[r2SCAN] RuAgO3 in Pmmm, #47: lattice constant a = 3.074 Å, lattice constant b = 3.636 Å, lattice constant c = 5.346 Å
[HISS] MgCd2SSe2(010) surface in Cmc2_1, #36, 10.9 Å thick: ionization potential = 6.84 eV
[MACE-MPA-0 (machine-learned potential)] Lu2O2Se in P63/mmc (remark: without LO-TO splitting): highest zone-center phonon = 498 cm-1
[r2SCAN] HfNiP in Pnma, #62: lattice constant a = 6.281 Å, lattice constant b = 3.685 Å, lattice constant c = 7.100 Å, density = 10.84 g/cm³, mean distance to the nearest neighbour = 2.401 Å, shortest distance between two atoms = 2.275 Å [experiment: a = 6.24, b = 3.716, c = 7.135 Å (on the paper's own axes)]
[vdW-DF-cx] HfWO4(100) surface in P4/nmm, #129, 3.5 Å thick (remark: doubtful: it includes the strain energy of another functional's geometry): surface energy = 1.31 J/m2
[r2SCAN] VAu3 in P4/nmm: density of states within about 0.2 eV of the Fermi level = 0.659 states/eV per atom
[r2SCAN] Mg2Cd4HgSe7 in R3m, neutral Hg-on-Mg antisite (site 2 of 2), 42-atom cell, from the pure elements: formation energy = 2.44 eV
[r2SCAN] YCu3Ga2 in P6/mmm, #191: density of states within about 0.4 eV of the Fermi level = 0.427 states/eV per atom